DFT results

Task: estimate the PBEsol+D3(BJ) result for La$_{2}$AuHgSi$_{2}$ in P$\bar{6}$m2.
Answer: calculated band gap 0.00 eV

Task: estimate the PET-OMat-S (machine-learned potential) result for Pt$_{5}$Al in P4/mmm.
Answer: formation energy -0.41 eV per atom

Q: What does PET-OMat-S (machine-learned potential) give for PtPd$_{2}$Cu$_{9}$ in P4/mmm (uniaxial [100] strain of -2%)?
A: The energy relative to the unstrained cell is 1.393 meV/atom and the uniaxial stress, positive in tension is -1.675 GPa.

Q: What does DFT-r2SCAN give for InAl$_{6}$P$_{6}$Sb in R3m?
A: The calculated band gap is 0.22 eV.

Task: estimate the DFT-HSE06 result for Au$_{5}$Bi in P2/m (remark: doubtful: it relaxed to a cell whose proportions differ from the given one's by over 8%).
Answer: calculated band gap 0.00 eV

Q: What does DFT-PBEsol give for KMgCuO$_{2}$ in P2/c?
A: The volume is 15.9 Å³ per atom.

Q: What does PET-OMat-S (machine-learned potential) give for AgSc2AsSe2 in I-4m2 (on the lattice of AgIn2AsSe2)?
A: The bulk modulus is 43 GPa.

Q: What does DFT-r2SCAN give for Zr$_{4}$N$_{5}$ in I4/m ((001) plane strained biaxially by -0.8%)?
A: The lattice constant a is 7.205 Å, the lattice constant c is 4.487 Å, the density is 6.201 g/cm³, the mean distance to the nearest neighbour is 2.188 Å, the shortest distance from N to its first shell of neighbours is 2.184 Å and the longest distance from N to its first shell of neighbours is 2.366 Å.

Task: estimate the DFT-r2SCAN result for CoPtNi$_{2}$Ge$_{2}$ in P4mm (remark: doubtful: a missing or small moment may come from starting with too little spin, or none).
Answer: volume 12.8 Å³ per atom

Q: What does DFT-PBEsol give for SrAu2S2 in P-3m1 (remark: doubtful: the cell is unstable against strain in DFT)?
A: The elastic constant C11 is 132.1 GPa, the elastic constant C12 is 82.15 GPa, the elastic constant C13 is 25.59 GPa, the elastic constant C33 is 59.33 GPa and the elastic constant C44 is -20.19 GPa.

Task: estimate the DFT-r2SCAN result for Ag$_{2}$Zn$_{3}$In$_{3}$ in R32 (remark: doubtful).
Answer: density of states within about 0.2 eV of the Fermi level 0.205 states/eV per atom

Q: What does rev-vdW-DF2 give for HfVSnS$_{6}$ in P3m1 (without spin polarization)?
A: The lattice constant a is 3.523 Å, the lattice constant c is 17.30 Å, the density is 4.828 g/cm³ and the mean distance to the nearest neighbour is 2.501 Å.

Experimentally, Cu (Fm-3m) has a C44 of 75 GPa (single crystal, 300 K), a Poisson's ratio of 0.34 (polycrystal, 295 K), a longitudinal speed of sound of 5.01 km/s (approximate), a transverse speed of sound of 2325 m/s, or 2.325 km/s (298 K, annealed) and a Debye temperature of 330 K (single crystal, from elastic constants, from literature single-crystal elastic constants).
Task: estimate the DFT (LDA) result for copper in Fm$\bar{3}$m.
Answer: elastic constant C44 98.34 GPa, Poisson's ratio (Hill average) 0.348, longitudinal speed of sound in a polycrystal 5.313 km/s, transverse speed of sound in a polycrystal 2.562 km/s and elastic Debye temperature 385.8 K

Task: estimate the DFT-HSE06 result for Rb2GeBr3Cl2I in P1.
Answer: reflectance at 589 nm 12.32 %, refractive index at 589 nm 1.986, extinction coefficient at 589 nm 0.379, refractive index at 193 nm 2.274 and extinction coefficient at 193 nm 0.933

Task: estimate the SevenNet-l3i5 (machine-learned potential) result for TaCo in P4/mmm (in the TaPd lattice).
Answer: bulk modulus 97 GPa

Q: What does DFT-HSE06 give for a sheet of Si$_{5}$P (in the As$_{5}$P lattice) (remark: doubtful: this k-mesh is coarse for a metal)?
A: The work function is 4.43 eV.